First-principles data

InGaN2 (C2/m)
functional: PBE0@PBE
theoretical band gap: 2.07 eV
observed: In0.5Ga0.5N (alloy, wurtzite, P63mc): band gap 1.75 eV (film, 295 K, optical absorption)

LiSi2N3 (Cmc21), (110) surface, 4.6 Å film
functional: HSE06@PBE
theoretical band gap: 4.50 eV
observed: bulk LiSi2N3 (Cmc21): optical gap 6.4 eV (the energy of exciton creation, at an unstated temperature, by diffuse reflectance)

MgLi<sub>2</sub> (Cmcm)
functional: r²SCAN
theoretical band gap: 0.00 eV

zirconium titanate (C2/m), (100)-oriented surface, 10.1 Å slab
functional: HSE06
theoretical band gap: 3.46 eV
observed: bulk ZrTiO4 (alloy, Pbcn): band gap 3.65 eV (diffuse reflectance at room temperature)

cubic BaZrO3 (Pm-3m)
functional: AM05
theoretical band gap: 3.08 eV
observed: band gap 5.0 eV (perovskite, powder, optical spectroscopy)

CoNiSi4 (Pmmn), (100) surface, 5.6 Å film
functional: PBEsol
theoretical band gap: 0.00 eV

In<sub>3</sub>La (Pm-3m), (111)-oriented surface, 5.4 Å slab
functional: LDA
theoretical band gap: 0.00 eV
observed: bulk In3La (Pm-3m): band gap 0 eV (a metal, no gap)

HgTiN2 (P3m1)
functional: GLLB-SC
theoretical band gap: 1.86 eV